At the PET-MAD-S 1.6 (machine-learned potential) level, BaPdAlGa (R3m) (remark: without LO-TO splitting) shows a highest phonon wavenumber at q = 0 (without LO–TO splitting) of 262 cm-1.
According to BLYP, Pd3Bi (Pmmn) (on the lattice of Pd3Sn) has an electronic density of states near the Fermi level (within about 0.2 eV) of 0.537 states/eV per atom.
At the HSE06 hybrid DFT level, ordered In₀.₅Al₀.₅P₀.₅As₀.₅ (Pmm2) (+1.5% uniaxial strain parallel to [001]) shows a d_max from As to its first coordination shell of 2.613 Å and a mean ε_trans of -0.493 %.
According to BEEF-vdW, CaAu₂AgZn₂ (P3̄m1) has an electronic density of states near the Fermi level (within about 0.2 eV) of 0.386 states/eV per atom.
At the SevenNet-l3i5 (machine-learned potential) level, LuTlSSe (P-6m2) shows a second-order elastic constant C44 of 15.51 GPa, a Poisson's ratio (Voigt–Reuss–Hill average) of 0.300, a polycrystalline longitudinal sound velocity of 3.033 km s⁻¹, a transverse acoustic velocity vT in polycrystalline form of 1.622 km s⁻¹ and a θD from elastic constants of 179.8 K.
At the DFT-LDA level, Zn₃Al (P6̄m2) shows an electronic density of states near the Fermi level (within about 0.2 eV) of 0.369 states/eV per atom.
At the r2SCAN meta-GGA level, Ba2YZrO6 (C2/m) shows a minimum optical phonon frequency ω_min at the Γ point (imaginary modes negative) of 41.11 cm-1.
According to MS2, Sr₂ScSbO₆ (C2/m) (remark: doubtful: it includes the strain energy of another functional's geometry) has a ΔEf of -2.9 eV/atom.
According to DFT (PBEsol), In₄AlAs₂NSb₂ (Cm) has a ΔEf of 0.0 eV/atom.
According to HSE12s, Ti₂ZnN (R3̄m) has an electronic density of states near the Fermi level (within about 0.2 eV) of 0.430 states/eV per atom and an average Fermi velocity of 3.931 10⁵ m/s.
According to DFT (PBEsol), YNiHgSn₂ (I4̄m2) has a cell volume per atom of 22 Å³/atom.
As measured, LaFeO3 (Pnma) has an ordered moment of 4 μB (for Fe, 290 K, neutron powder diffraction). According to N12, rhombohedral LaFeO₃ has an electronic density of states near the Fermi level (within about 0.4 eV) of 0.640 states/eV per atom, a DOS spin polarization near EF of -64.36 % and a maximum site-projected spin moment of 2.118 μ_B.
At the PET-OMAD-S (machine-learned potential) level, Cu₂ZrAs₂ (P3̄m1) shows a ΔEf of -0.5 eV/atom.
According to r2SCAN+D3(BJ), In2SSe2 (R-3m) (remark: without LO-TO splitting) has a highest phonon wavenumber at q = 0 (without LO–TO splitting) of 236 cm-1.
At the DFT (PBEsol) level, ordered CeMnSi₀.₂₅Ge₀.₇₅ (I4mm) shows a minimum optical phonon frequency ω_min at the Γ point (imaginary modes negative) of 69.46 cm-1.
At the r2SCAN meta-GGA level, B2 RhAl (Pm-3m) (-1% biaxial strain in the (111) plane) (remark: without LO-TO splitting) shows a highest phonon wavenumber at q = 0 (without LO–TO splitting) of 306 cm-1.